According to LDA, PbAt2 in P6_3mc, hexagonal has a volume per atom of 41.6 Å3/atom.
According to PBEsol, RbSr2O6At in R-3, rhombohedral has a volume per atom of 17.5 Å3/atom.
According to HSE06, Y2CrN in R-3m, rhombohedral has a volume per atom of 20.8 Å3/atom.
Experiment gives unstrained Fe3Sn (P63/mmc) a volume of 13.98 Å³/atom (diffraction). According to HSE12, D019 Fe3Sn in P63/mmc (-1% uniaxial strain along [1-100]) has a volume per atom of 15.0 Å3/atom.